Task: estimate the DFT (PBE) result for MnS (Fm-3m) (at 2 GPa).
Answer: density of states within about 0.2 eV of the Fermi level 0.548 states/eV per atom, mean Fermi velocity 5.596 10⁵ m/s, spin polarisation near the Fermi level -11.51 %, largest spin moment on one atom 4.028 μB and enthalpy relative to the NiAs type structure -12.96 meV/atom
When MnS (α, Fm-3m) at ambient pressure is measured, the ordered moment is 5 μB (for Mn, low temperature, neutron diffraction).

Q: What does WC give for LiKTe (P4/nmm) (-1.5% biaxial strain parallel to (001)) (remark: doubtful)?
A: The hole mass (harmonic mean over directions) is 0.604 m_e.

Q: What does HSE06 hybrid DFT give for rhombohedral BTO (R3m) (-3% biaxial strain parallel to (0001))?
A: The calculated smallest direct gap is 4.103 eV.
Measurements on unstrained BaTiO3 (tetragonal, P4mm) find a smallest direct gap of 3.05 eV (single crystal, 298 K, from k^2 extrapolation, optical absorption edge).

Task: estimate the vdW-DF-cx result for W4S5Se3 (P3m1) (-1% biaxial strain in the (0001) plane).
Answer: mean electron mass 0.48 m_e

Task: estimate the DFT (PBEsol) result for HfTaC2 (P4/mmm).
Answer: volume 11.5 Å³/atom

Task: estimate the DFT (PBE) result for orthorhombic zinc tin nitride (Pna21).
Answer: density 6.317 g/cm³, mean distance to the nearest neighbour 2.074 Å, lattice constant a 5.910 Å, lattice constant b 6.811 Å, lattice constant c 5.541 Å and mean distance from the Sn site to its 4 nearest neighbours 2.092 Å
In experiments on ZnSnN2 (Pna21), a = 5.954 Å (film, synchrotron XRD, on the paper's own axes).

Task: estimate the DFT-LDA result for Al3PAs2 (P3m1).
Answer: volume 21.6 Å³/atom

Task: estimate the DFT (PBEsol) result for Co8NbTi3 (P-4m2) (under uniaxial strain of -2% in the [110] direction).
Answer: mean transverse strain 0.654 %

Task: estimate the DFT (PBE) result for ScLiAg2F6 (Fm-3m) (at p = 6 GPa).
Answer: volume 12.0 Å³/atom

Q: What does DFT-LDA give for CdSe (P63/mmc)?
A: The volume is 25.7 Å³/atom.
Experiment gives CdSe (P63mc) a volume of 28.05 Å³/atom (diffraction).

Q: What does r2SCAN meta-GGA give for Fe2P3O10 (P21/m)?
A: The calculated gap between filled and empty bands at the mesh's k-points, which can be wider than the band gap (0 if under 0.1 eV) is 0.49 eV.

Task: estimate the DFT (PBEsol) result for MnVSb2Br2 (Pm).
Answer: density 5.947 g/cm³, mean distance to the nearest neighbour 2.513 Å, lattice constant a 6.464 Å, lattice constant b 3.286 Å, lattice constant c 6.730 Å and β of the conventional cell 95.94 °